## Na2YBiO4 (space group P2/m), at 2.5 GPa
rev-vdW-DF2 results
theoretical E_g: 2.29 eV

## Na2YBiTe4 (space group P2/m), +2% isotropic strain within the (100) plane
HSE results
theoretical E_g: 1.75 eV

## Cd3Sn3BiAs2Sb3 (space group Cm)
r²SCAN results
theoretical E_g: 0.00 eV

## BaSr2SiO5 (space group Fmmm)
HSE03 results
theoretical E_g: 4.66 eV

## IrF3 (space group R-3c)
HSE results
theoretical E_g: 3.18 eV

## TaSnS3Te (space group P3m1)
HSE06+D3(BJ) results
theoretical E_g: 0.00 eV

## HgGaBr4 (space group P-1), at 4.5 GPa
B1WC results
theoretical E_g: 3.36 eV

## wurtzite BP, ε_biax = +1.5% in the (10-10) plane, all other strains zero
LDA results
theoretical E_g: 0.96 eV
experimental value: unstrained BP (F-43m): band gap = 2.1 eV

## K3TaSeTe3 (space group R3m), +2.4% uniaxial strain along [1-100]
TASK results
theoretical E_g: 2.25 eV

## Ga5Sb3Te3 (space group Pmm2), on the lattice of Al5Sb3Te3
AM05 results
theoretical E_g: 0.00 eV

## Ni4LiSb (space group C2/m)
AM05 results
theoretical E_g: 0.00 eV

## ordered Sc0.5Al0.5N (space group R3m)
DD-RSH-CAM results
theoretical E_g: 4.69 eV

## GaAl2P3 (space group Pmn21)
r²SCAN results
theoretical E_g: 1.84 eV

## Hg2ZnSe3 (space group P3m1), at 4 GPa
HSEsol results
theoretical E_g: 0.45 eV

## In2B2PAs3 (space group Cm)
HSE results
theoretical E_g: 0.46 eV

## ordered In0.2Ga0.8N (space group Imm2)
vdW-DF-cx results
theoretical E_g: 1.07 eV
experimental value: In0.2Ga0.8N (alloy, P63mc): band gap = 2.58 eV (film, 51 nm, band-edge photoluminescence peak)

## YVB4 (space group P6/mmm)
HSE results
theoretical E_g: 0.00 eV

## Co3AlNi2 (space group P3m1)
r²SCAN results
theoretical E_g: 0.00 eV

## AgAl7 (space group P2/m)
HSEsol+SOC results
theoretical E_g: 0.00 eV

## ordered MgS0.5Te0.5 (space group R-3m)
HSE results
theoretical E_g: 1.03 eV

## MgZnO2 (space group Pmc21)
GW (G0W0 from r2SCAN) results
theoretical E_g: 4.36 eV
experimental value: MgZnO2 (alloy, P63mc): band gap = 4.5 eV (film)

## VP4 (space group C2/c), -2.4% isotropic strain within the (100) plane
HISS results
theoretical E_g: 0.00 eV

## BaAuSn (space group P6_3/mmc)
GGA-PBEsol results
theoretical E_g: 0.00 eV

## TaWMo2N4 (space group P-3m1)
HSE results
theoretical E_g: 0.00 eV

## TlGaSSe (space group C2/m), [100] axis strained uniaxially by -1.5%
r2SCAN+rVV10 results
theoretical E_g: 0.50 eV

## CsK2AsO4 (space group I-42m)
HSE results
theoretical E_g: 5.31 eV

## Cd5OSe4 (space group I-4m2), same cell size and shape as Cd5OS4
r²SCAN results
theoretical E_g: 0.96 eV

## Cr2AlB (space group P6_3/mmc)
HSE results
theoretical E_g: 0.00 eV

## ZrW5N6 (space group P-3m1)
r²SCAN results
theoretical E_g: 0.00 eV

## Al2BP2As (space group I-4m2), [100] axis strained uniaxially by +2%
HSE results
theoretical E_g: 1.36 eV

## Ca2SiGeO6 (space group Fm-3m)
HSE results
theoretical E_g: 4.07 eV

## Al2PSb (space group Pmc21), +2.4% uniaxial strain along [001]
r²SCAN results
theoretical E_g: 1.21 eV